Computed values

1. C14 TiMn2, (0001) in-plane biaxial strain of -0.75%: DFT-PBEsol cell volume per atom 12.1 Å^3/atom [observed: unstrained TiMn2 (P63/mmc): volume = 13.27 Å³/atom (diffraction)]
2. InGaAl2Sb4 in P-4m2, #115: DFT-r2SCAN CBM effective mass 0.13 m0
3. BAl3N4 in Cm, #8: DFT-r2SCAN D_calc 3.308 g/cm3, avg. NN distance r_NN 1.731 Å, lattice parameter along the a axis 10.83 Å, length of lattice vector b 2.992 Å, unit-cell parameter c 5.169 Å, β (conventional cell) 117.7 °
4. ordered TiGe0.5Si1.5 in C2, #5, (001) in-plane biaxial strain of -3%: DFT-PBEsol (remark: doubtful) ΔE vs. the undeformed cell 30.58 meV per atom
5. Fe2CoNi in Fm-3m: SevenNet-l3i5 (machine-learned potential) bulk modulus B_0 213 GPa
6. HfSe2, atomically thin sheet, under an in-plane biaxial strain of +2%: DFT-HSE06 EA 4.70 eV
7. Ca2Ir2O5 in Pbam, #55: DFT-PBEsol elastic Debye temperature θ_D 405.7 K
8. ZrP in Fm-3m, #225: DFT-r2SCAN cell volume per atom 18.5 Å^3/atom [observed: volume = 18.30 Å³/atom (diffraction)]
9. NaCl-type YSb: RPBE N(E) within ~0.2 eV of E_F 0.138 states/eV per atom, Hill shear modulus 33.57 GPa, Young's modulus E in the Hill approximation 84.07 GPa, elastic constant C11 134.0 GPa, elastic constant C12 17.88 GPa, elastic constant C44 22.87 GPa
10. ScBiFe2O6 in R3, #146, NSP calculation: DFT-PBEsol N(E) within ~0.2 eV of E_F 0.951 states/eV per atom
11. AuAlSn2 in P-3m1: DFT-PBE (remark: doubtful: it includes the strain energy of another functional's geometry) formation energy per atom -0.08 eV per atom
12. LaCrGe2 in Cmcm, #63: DFT-PBEsol N(E) within ~0.2 eV of E_F 0.632 states/eV per atom, spin polarization P close to the Fermi level -13.79 %, largest single-site spin moment (m_max) 2.725 μB
13. Ga6AlP2As5 in R3m, #160, ε_[0001] = -2%, uniaxial: DFT-r2SCAN hole effective mass (harmonic mean over directions) 0.193 m0, ΔE vs. the undeformed cell 4.305 meV per atom, tension-positive uniaxial stress -3.042 GPa
14. ZrO2 in P42/nmc, #137: SevenNet-l3i5 (machine-learned potential) energy difference ΔE with respect to the P21/c phase 41.81 meV per atom
15. Hf3ZrNb2N6 in P3m1, #156: PET-OMat-S (machine-learned potential) Hill shear modulus 124.8 GPa, Young's modulus E in the Hill approximation 321.5 GPa, elastic constant C11 411.5 GPa, elastic constant C12 159.2 GPa, elastic constant C13 194.3 GPa, elastic constant C33 359.6 GPa
16. CrGaS2Cl2 in Pmm2, #25, fixed CrGaS2Br2 cell: HSEsol magnetization M 0.50 μB per atom
17. WReO6 in P4cc, at 2.5 GPa: DFT-PBEsol (remark: doubtful) N(E) within ~0.4 eV of E_F 0.162 states/eV per atom
18. GdCuSb in P63/mmc, #194: DFT-PBE formation energy per atom -0.70 eV per atom
19. Li2AgP in P63/mmc, at 1.5 GPa: MACE-MPA-0 (machine-learned potential) cell volume per atom 15.4 Å^3/atom
20. Zr2GeSiO8 in Cmm2: DFT-PBEsol D_calc 5.374 g/cm3, avg. NN distance r_NN 1.874 Å, lattice parameter along the a axis 6.435 Å, length of lattice vector b 6.483 Å, unit-cell parameter c 6.091 Å, average nearest-neighbor distance at the 6-coordinate Zr site 2.080 Å
21. ordered Si0.5Sn0.5 in P63/mmc, #194: GFN1-xTB (tight binding) cell volume per atom 19.0 Å^3/atom
22. ice VIII (H2O) in I41/amd, -0.5% biaxial strain in the (001) plane: PBE+D3(BJ) (remark: without LO-TO splitting) top zone-centre optical mode 3443 1/cm [observed: unstrained H2O (I41/amd): highest zone-centre phonon = 3477 cm⁻¹ (powder, 100 K, Raman scattering)]
23. ZrSiC2 in P3m1: DFT-PBEsol formation energy per atom -0.06 eV per atom
24. Y2ScGaN4 in R-3m, -3% uniaxial strain along [1-100]: DFT-r2SCAN hole effective mass (harmonic mean over directions) 0.623 m0, ΔE vs. the undeformed cell 7.890 meV per atom, tension-positive uniaxial stress -6.953 GPa